Simulation summary

At the DFT-HSE06 level, zavaritskite (bismuth oxyfluoride) shows a calculated lowest direct bandgap of 4.27 eV, a calculated band gap with SOC of 3.33 eV and a calculated direct band gap with SOC of 3.78 eV. When it is measured, the band gap is 3.93 eV (powder, diffuse reflectance) and the band gap is 3.6 eV (approximate value). At the r2SCAN+rVV10 level, Cl5K2SnTl (Cmc2_1) shows a calculated lowest direct bandgap of 3.00 eV and a calculated band gap with SOC of 2.84 eV. At the DFT-HSE06 level, HfMgO6Sc2 (R3) shows a calculated lowest direct bandgap of 6.45 eV, a calculated band gap with SOC of 6.34 eV and a calculated direct band gap with SOC of 6.41 eV. According to r2SCAN+U, Cs2F6GaV (R-3m) has a calculated lowest direct bandgap of 1.91 eV. According to DFT-HSE06, AgAuC4F12O12S4 (C2/c) has a calculated lowest direct bandgap of 2.04 eV, a calculated band gap with SOC of 2.01 eV and a calculated direct band gap with SOC of 2.04 eV. According to DFT-HSE06, LiPaS6Sb2 (R3) has a calculated lowest direct bandgap of 2.33 eV, a calculated band gap with SOC of 2.13 eV and a calculated direct band gap with SOC of 2.15 eV. At the DFT-HSE06 level, Ca2K2O6W (C2/m) shows a calculated lowest direct bandgap of 4.94 eV, a calculated band gap with SOC of 4.88 eV and a calculated direct band gap with SOC of 4.88 eV. According to DFT-HSE06, Rb2Ba3US6 (C2/m) has a calculated lowest direct bandgap of 2.86 eV. At the DFT-HSE06 level, HK5O5Si (C2/m) shows a calculated lowest direct bandgap of 4.84 eV and a calculated band gap with SOC of 4.77 eV. According to DFT-HSE06, Na6Zn(SO4)4·2H2O (P-1) has a calculated lowest direct bandgap of 7.07 eV and a calculated band gap with SOC of 7.05 eV. At the GW (G0W0@r2SCAN) level, AsSr (P-62m) shows a calculated lowest direct bandgap of 1.99 eV, a Z(VBM) of 0.77, a Z_CBM of 0.77, a calculated band gap with SOC of 1.11 eV and a calculated direct band gap with SOC of 1.93 eV. At the DFT-HSE06 level, Cs2CuI8 (P-1) shows a calculated lowest direct bandgap of 1.27 eV. At the r2SCAN+U+rVV10 level, Br8Co2LiRb3 (P-3m1) shows a calculated lowest direct bandgap of 3.13 eV. At the DFT-HSE06 level, CoFeRhO4 (P4122) shows a calculated lowest direct bandgap of 2.61 eV. At the DFT-HSE06 level, Cr2HfMnS6 (R3) shows a calculated lowest direct bandgap of 1.83 eV and a calculated band gap with SOC of 1.36 eV. At the DFT-HSE06 level, AgFNiO4S (P-1) shows a calculated lowest direct bandgap of 4.88 eV. According to DFT-HSE06, Cd2NiO6Te (P2_1/c) has a calculated lowest direct bandgap of 2.87 eV and a calculated band gap with SOC of 2.87 eV. According to DFT-HSE06, InS8Ti4 (F-43m) has a calculated lowest direct bandgap of 1.23 eV. At the DFT-HSE06 level, C2H8N6O2 (Pna21) shows a calculated lowest direct bandgap of 6.85 eV and a calculated band gap with SOC of 6.75 eV. At the DFT-HSE06 level, Rb2MgGeTe4 (I-42m) shows a calculated lowest direct bandgap of 1.66 eV, a calculated band gap with SOC of 1.26 eV and a calculated direct band gap with SOC of 1.64 eV. At the DFT-HSE06 level, BeCsLuSe3 (Cmcm) shows a calculated lowest direct bandgap of 3.04 eV and a calculated band gap with SOC of 2.88 eV. According to DFT-r2SCAN, AsCu3O6 (Cmc2_1) has a calculated lowest direct bandgap of 1.08 eV. At the DFT-HSE06 level, AmEuO7Zr2 (Imma) shows a calculated lowest direct bandgap of 1.10 eV. At the DFT-r2SCAN level, CaSn(PO4)2 (P-3) shows a calculated lowest direct bandgap of 4.87 eV and a calculated band gap with SOC of 4.63 eV. At the DFT-HSE06 level, Ca3AlN3 (P21/c) shows a calculated lowest direct bandgap of 3.77 eV and a calculated band gap with SOC of 3.64 eV. At the DFT-HSE06 level, KB3H8 (Cmcm) shows a calculated lowest direct bandgap of 7.14 eV and a calculated band gap with SOC of 6.99 eV. According to DFT-HSE06, NH4NaPO3F·H2O (Pc) has a calculated lowest direct bandgap of 6.91 eV and a calculated band gap with SOC of 6.91 eV. According to GW (G0W0@r2SCAN), B6CaO18Sr6Zr (R-3) has a calculated lowest direct bandgap of 7.43 eV, a Z(VBM) of 0.79, a Z_CBM of 0.82, a calculated band gap with SOC of 7.39 eV and a calculated direct band gap with SOC of 7.41 eV. According to DFT-HSE06, Ba6Co25S27 (P-1) has a calculated lowest direct bandgap of 0.95 eV. At the DFT-HSE06 level, HgI2Zr (R3m) shows a calculated lowest direct bandgap of 1.65 eV, a calculated band gap with SOC of 0.70 eV and a calculated direct band gap with SOC of 1.58 eV. According to r2SCAN+U, CoO6Sr2Y (I4/mmm) has a calculated lowest direct bandgap of 0.78 eV. According to DFT-HSE06, Ag2Cl8MnRb (P-1) has a calculated lowest direct bandgap of 1.41 eV.